{"formula": "monoclinic CrSi17N24", "sg": "Pm", "xc": "r²SCAN", "remark": "the magnetic order is undecided", "largest atomic moment [μB]": 1.53, "magnetisation [T]": 0.05, "lead of parallel spins over the best other order [meV per magnetic atom]": 0.0}
{"formula": "tetragonal Nb3Te2(001) surface", "sg": "I4/mmm", "xc": "RPBE", "adsorption energy of H by RPBE [eV]": 0.63}
{"formula": "trigonal Mg2Ga2Te2S3", "sg": "P-3m1", "xc": "the study of doping limits (r2SCAN+rVV10, against HSE06's band edges)", "n-type doping limit below the conduction-band bottom [eV]": 0.024, "p-type doping limit above the valence-band top [eV]": 0.60}
{"formula": "tetragonal Ta3Te2", "sg": "I4/mmm", "xc": "r2SCAN+rVV10, for its lowest face", "surface energy [J/m²]": 0.25, "work function [eV]": 3.77}
{"formula": "AlB2-type TiB2", "sg": "P6/mmm", "case": "(0001) surface", "xc": "r²SCAN", "surface energy [J/m2]": 4.42}
{"formula": "orthorhombic Ag5Sb", "sg": "Cmmm", "xc": "r2SCAN+rVV10", "density [g/cm³]": 10.02, "energy above competing phases [meV/atom]": 33, "cohesive energy [eV/atom]": 3.07, "states at Fermi level [per eV per atom]": 0.27}
{"formula": "tetragonal Pt8Sb", "sg": "I4/mmm", "xc": "r²SCAN", "magnetic moment [μB/atom]": 0.00}
{"formula": "trigonal Ca8ZrTi7Te8O48", "sg": "P312", "xc": "r2SCANh", "volume [Å³/atom]": 12.8}
{"formula": "monoclinic YZrO3", "sg": "C2", "case": "point defect H_i", "xc": "r2SCAN, against HSE06's band edges", "defect's donor level, below the conduction-band bottom [eV]": 0.44, "defect's deepest level, from the nearer band edge [eV]": 0.44, "defect's acceptor level, above the valence-band top [eV]": 0.76, "formation energy of interstitial H⁺ at the valence-band top [eV]": -1.00}
{"formula": "triclinic Cu4O(AsO4)2(010) surface", "xc": "r²SCAN", "surface energy [J/m2]": 0.25}
{"formula": "wurtzite GaP", "sg": "P63mc", "xc": "HSE06 with spin-orbit coupling where it matters, at 300 K", "density-of-states mass of the holes in HSE06 [mₑ]": 0.58}
{"formula": "tetragonal Ag2CuPS4", "sg": "I-4", "xc": "HSE", "calculated band gap [eV]": 2.34}
{"formula": "tetragonal KCaFe4P4", "sg": "P4/mmm", "xc": "r²SCAN", "shear modulus [GPa]": 42, "Young's modulus [GPa]": 100}
{"formula": "tetragonal YIrSi3(112) surface", "sg": "I4mm", "xc": "r²SCAN", "surface energy [J/m2]": 1.40}
{"formula": "orthorhombic NaWO2(AsO4)", "sg": "Pna21", "xc": "HSE", "calculated least direct gap [eV]": 4.78}
{"formula": "bct indium", "xc": "r²SCAN", "magnetic moment [μB/atom]": 0.00}
{"formula": "GeSiO4", "sg": "P3121", "xc": "r²SCAN", "density [g/cm³]": 3.49, "energy above competing phases [meV/atom]": 42}
{"formula": "orthorhombic BaErAuSe3", "sg": "Cmcm", "case": "point defect H_i", "xc": "r2SCAN+rVV10, against HSE06's band edges", "remark": "4f levels left out", "defect's deepest level, from the nearer band edge [eV]": 0.87, "defect's donor level, below the conduction-band bottom [eV]": 0.87, "defect's acceptor level, above the valence-band top [eV]": 1.05}
{"formula": "orthorhombic MgCoAl4", "sg": "Cmcm", "xc": "r²SCAN", "shear modulus [GPa]": 58, "Young's modulus [GPa]": 144}
{"formula": "rhombohedral Ge2Te3", "sg": "R-3m", "xc": "r2SCAN+rVV10", "volume [Å³/atom]": 27.6}
{"formula": "CsYZnTe3", "sg": "Cmcm", "xc": "the study of doping limits (r2SCAN+rVV10, against HSE06's band edges)", "n-type doping limit below the conduction-band bottom [eV]": 0.34, "p-type doping limit above the valence-band top [eV]": -0.40, "lower doping limit [eV]": -0.40}
{"formula": "cubic Sr3N2 (strontium nitride)", "sg": "Ia-3", "xc": "r2SCAN+rVV10", "volume [Å³/atom]": 22.7}
{"formula": "orthorhombic Sr2Si", "sg": "Pnma", "xc": "HSE", "formation energy [eV/atom]": -0.40, "experiment": "formation enthalpy -119.1 kJ/mol (powder, 298 K, Knudsen effusion mass spectrometry and weight loss)"}
{"formula": "HfTaB4", "sg": "P6/mmm", "xc": "r²SCAN", "formation energy [eV/atom]": -0.89}
{"formula": "tetragonal Cs2SrBr4", "sg": "I4/mmm", "xc": "HSE", "calculated band gap [eV]": 5.32}
{"formula": "GdMo16O44", "sg": "R-3", "case": "neutral O vacancy, O-rich", "xc": "r²SCAN", "formation energy [eV]": 4.40}
{"formula": "orthorhombic lanthanum gallate(121) surface", "xc": "r2SCAN+rVV10", "ionization potential [eV]": 6.47}
{"formula": "tetragonal Nd5GaSe4", "sg": "I4/m", "xc": "r2SCAN+rVV10", "remark": "4f moments left out", "magnetic moment [μB/atom]": 0.00}
{"formula": "tetragonal MnCo2Ga3", "sg": "P4/mmm", "xc": "the study of a magnetic slab (r2SCAN)", "rise of the most magnetic element's moment at the face [μB]": 0.50}
{"formula": "orthorhombic CaAl2Se4", "sg": "Cccm", "xc": "HSE", "magnetic moment [μB/atom]": 0.00}
{"formula": "triclinic InSe3", "sg": "P1", "xc": "HSE", "calculated least direct gap [eV]": 1.61, "calculated band gap with spin-orbit coupling [eV]": 1.48}
{"formula": "monoclinic NaMgBO3", "sg": "C2/c", "xc": "HSE", "calculated band gap [eV]": 5.54}